DFT results

When monoclinic PtPdS₄ [P2/m] is calculated with rev-vdW-DF2, the electronic DOS in a window of about ±0.2 eV centered on the Fermi energy is 0.211 states/eV per atom.

In experiments on CoGe (P213), the band gap is 0 eV (metallic, no gap). When cubic cobalt monogermanide (CoGe) [Pm-3m] is calculated with revPBE, the computed band-gap energy is 0.00 eV.

In the lab, Ba3MnTa2O9 (P-3m1) shows a = 5.814, c = 7.156 Å (perovskite, ceramic). We ran PBE+U on trigonal barium manganese tantalate (Ba₃MnTa₂O₉) [P-3m1] and found that its a-axis lattice constant is 5.873 Å and its c lattice constant is 7.232 Å.

We ran PBE on tetragonal VMoN₂ [P4/mmm] (pressurized to 9 GPa) and found that its electronic DOS in a window of about ±0.2 eV centered on the Fermi energy is 0.777 states/eV per atom and its spin polarization P close to the Fermi level is 13.38 %.

We ran vdW-DF-cx on orthorhombic Au₄PbSnP₄ [Amm2] and found that its computed band-gap energy is 0.00 eV.

When tetragonal Sc₂AsPO₈ [I-4m2] (under biaxial strain of +1.5% in the (001) plane, other dimensions fixed) is calculated with PET-OMat-S (machine-learned potential), the energy relative to the unstrained structure is 4.185 meV per atom and the average of the two in-plane principal stresses (tension taken as positive) is 3.733 GPa.

When rhombohedral GeVCSn [R3m] is calculated with rev-vdW-DF2, the E_f is 0.38 eV per atom.

When unstrained GeO2 (rutile, P42/mnm) is measured, the optical gap is 5.35 eV (direct-allowed transition). We ran GW (G0W0@PBE) on rutile GeO2 [P42/mnm] (+1.2% biaxial strain in the (001) plane) and found that its computed Eg^dir is 3.480 eV.

When hexagonal ordered Ba₁.₅Sr₁.₅MnN₃ [P-6] ((0001)-plane biaxial strain: +3%) is calculated with revPBE, the electronic DOS in a window of about ±0.4 eV centered on the Fermi energy is 0.426 states/eV per atom, the spin polarization P close to the Fermi level is 62.54 % and the max. atomic spin moment ms is 1.189 μB.

We ran PBEsol on half-Heusler ErNiSb [F-43m] ((001)-plane biaxial strain: -1.5%) (remark: doubtful) and found that its electronic DOS in a window of about ±0.2 eV centered on the Fermi energy is 2.596 states/eV per atom and its energy relative to the unstrained structure is 6.123 meV per atom.

When monoclinic TiTaAl₂ [C2/m] (uniaxial strain ε = -1.5% along [010]) is calculated with MACE-MPA-0 (machine-learned potential), the V/N is 16.3 Å^3/atom.

We ran PBEsol on corundum-type gallium sesquioxide and found that its directional harmonic mean hole mass ⟨1/mh*⟩⁻¹ is 1.351 m0.